With HISS, we obtain for CoMo3 (space group Immm, #71) a volume of 14.6 Å³/atom. With HSE06, we obtain for TlGaPAs (space group R3m, #160) a volume of 25.1 Å³/atom. With PBEsol, we obtain for CsCl-type FeV ((001) plane strained biaxially by -3%) a volume of 11.2 Å³/atom. In the lab, unstrained FeV (Pm-3m) shows a volume of 12.32 Å³/atom (diffraction). Calculations on NaInS2 (space group P-3m1, #164) with r2SCAN yield a volume of 21.1 Å³/atom. In experiments on NaInS2 (R-3m), the volume is 20.76 Å³/atom (diffraction). With HSE06, we obtain for NbInPb (space group Cmcm, #63) a volume of 21.7 Å³/atom. Calculations on VRuCoSi3 (space group R3m) (-1% biaxial strain in the (0001) plane) with PBEsol yield a volume of 13.7 Å³/atom. Calculations on ordered Sr0.5Ca0.5O (space group P4/mmm, #123) (under an applied pressure of 8 GPa) with r2SCAN yield a volume of 14.7 Å³/atom. Calculations on TaSbO5 (space group P4/nmm) with PBEsol yield a volume of 14.0 Å³/atom. Calculations on Sn2CGe (space group P3m1, #156) with HSE06 yield a volume of 21.8 Å³/atom. With PBEsol, we obtain for ScInTe2 (space group Cm) a volume of 29.2 Å³/atom. With r2SCAN-L, we obtain for Mg2SSe (space group R-3m) a volume of 18.7 Å³/atom. Calculations on Li7O2I3 (space group I4/mmm) with MACE-MPA-0 (machine-learned potential) yield a volume of 18.9 Å³/atom. With r2SCAN, we obtain for InAuCu2Sn8 (space group I4/mmm, #139) a volume of 25.0 Å³/atom. Calculations on BaSi2 (barium silicide) (space group P6/mmm, #191) ((11-20) plane strained biaxially by -2%) with M06-SX yield a volume of 24.3 Å³/atom. Measurements on unstrained BaSi2 (P6/mmm) find a volume of 26.87 Å³/atom (diffraction). Calculations on HfMo3S6Te2 (space group P3m1, #156) with r2SCAN+D3(BJ) yield a volume of 20.5 Å³/atom. Calculations on ScCuSn (space group P63mc, #186) with r2SCAN yield a volume of 19.1 Å³/atom. Calculations on FrBe2BO3F2 (space group R32) (-1% biaxial strain in the (0001) plane) with BEEF-vdW yield a volume of 14.7 Å³/atom. Calculations on monoclinic NiTi (-1% [100] uniaxial strain) with LDA yield a volume of 12.8 Å³/atom. Experiment gives unstrained NiTi (P21/m) a volume of 13.68 Å³/atom (diffraction). Calculations on AlB2 (space group P6/mmm) with PBEsol yield a volume of 8.5 Å³/atom. Calculations on RbZn5 (space group P6/mmm, #191) with PBEsol yield a volume of 19.5 Å³/atom. With PBEsol, we obtain for orthorhombic cesium lead tribromide (-0.8% [001] uniaxial strain) a volume of 36.6 Å³/atom. When unstrained CsPbBr3 (Pnma) is measured, the volume is 39.66 Å³/atom (293 K, diffraction). Calculations on Cd2Zn2Se3Te (space group Cm, #8) with r2SCAN yield a volume of 27.1 Å³/atom. Calculations on Rb2K3NaF6 (space group C2, #5) with HSE06 yield a volume of 20.5 Å³/atom. Calculations on Y2AlN3 (space group Immm) with r2SCAN yield a volume of 12.7 Å³/atom. With r2SCAN, we obtain for LiNaAl2S4 (space group I-4, #82) a volume of 21.4 Å³/atom. With r2SCAN, we obtain for BiGaO3 (space group Cm) a volume of 13.0 Å³/atom. Calculations on Cs2K2BeBi2 (space group R3m, #160) with r2SCAN yield a volume of 48.4 Å³/atom. With r2SCAN, we obtain for LiZnP (lithium zinc phosphide) (space group F-43m, #216) ((111) plane strained biaxially by -2%) a volume of 15.0 Å³/atom. Measurements on unstrained LiZnP (F-43m) find a volume of 16.08 Å³/atom (diffraction). With optB86b-vdW, we obtain for Hf2NbN2 (space group R-3m, #166) a volume of 13.4 Å³/atom. Calculations on A15 Ti3Au with HISS+SOC yield a volume of 16.2 Å³/atom. Measurements on Ti3Au (Pm-3n) find a volume of 16.54 Å³/atom (diffraction). With MACE-MPA-0 (machine-learned potential), we obtain for CsRbK2BeAs2 (space group R3m, #160) a volume of 38.8 Å³/atom. With LDA, we obtain for RuCoGa2 (space group P4/mmm, #123) a volume of 12.3 Å³/atom.